DFT results

Crystal & Symmetry & lab value & Theory & Average volume per atom [A^3/atom] \\
\hline
monoclinic lanthanum hafnate (La$_2$Hf$_2$O$_7$) & C2/m & - & MACE-MPA-0 (machine-learned potential) & 18.4 \\
C7H4Cl2O & P21 & volume 12.56 Å³/atom (120 K, diffraction) & vdW-DF3-opt1 & 11.8 \\
monoclinic Rb$_2$NiPbO$_4$ & P2/m & - & CHGNet 0.3.0 (machine-learned potential) & 15.7 \\
tetragonal B$_2$PAs & I$\bar{4}$2d & - & DFT-PBEsol & 12.5 \\